W7Te12S14 [P3]; r²SCAN+rVV10; heat of formation: -0.53 eV atom⁻¹
NF3 [P2_13]; r²SCAN+rVV10; mass density: 2.17 g/cm3; energy relative to competing phases: 7 meV per atom; cohesive energy (E_coh): 2.43 eV atom⁻¹
VRu2Rh8Ir [I4/mmm]; r²SCAN; heat of formation: -0.16 eV atom⁻¹
CoNi2Si6 [Cmcm], (131) facet, nonmagnetic calculation; PBEsol; WF: 4.89 eV
MnTi2O5 [Cmcm]; r²SCAN+U; shear modulus: 66 GPa; Young modulus: 176 GPa
MgAl2Te4 [Amm2], temperature: 300; r²SCAN+rVV10; r2SCAN BTE lattice thermal conductivity along c at 300 K: 2.60 W/m-K
CuPtO2 [Pmmm]; r²SCAN+U; K0: 183 GPa
Rb2TiF5 [P4/mmm]; r²SCAN+rVV10 (remark: the magnetic order is undecided); maximum on-site magnetic moment: 0.69 μB; magnetization: 0.08 T
CsSi2 [P-3m1]; optB86b-vdW; heat of formation: -0.03 eV atom⁻¹
Li2Pt3Ga [P-3m1]; r²SCAN; mass density: 14.10 g/cm3; cohesive energy (E_coh): 4.57 eV atom⁻¹; DOS at the Fermi level: 0.132 per eV per atom
ordered Mg0.75Cd0.25Te [Pmn2_1]; HSE06; calculated E_gap: 2.83 eV; vs measured: Mg0.75Cd0.25Te (alloy, F-43m): band gap = 2.8 eV (film)
Lu2HfS5 [C2/m]; r²SCAN+rVV10; mass density: 6.01 g/cm3; energy relative to competing phases: 33 meV per atom; cohesive energy (E_coh): 6.01 eV atom⁻¹
W5PtC4 [P-6m2]; r²SCAN; K0: 371 GPa
KCaSiS3 [C2/m]; HSE06; mean atomic volume: 26.2 Å³ per atom
HfTe5 [Cmcm], temperature: 300; Boltzmann equation in PET-MAD, on a structure that the potential relaxed and DFT didn't (remark: without scattering by electrons); κ_lat along the b axis at 300 K from the phonon Boltzmann equation with a machine-learned potential: 0.26 W/m-K; κL,c(300 K) from MLIP + phonon BTE: 1.45 W/m-K; vs measured: thermal conductivity = 0.41 W/(m K) (single crystal, along b, 295 K, time-domain thermoreflectance)
ordered Ga0.25Al0.75N [R3m], temperature: 300, grain: 20; r²SCAN; r2SCAN BTE lattice thermal conductivity along c at 300 K: 75.39 W/m-K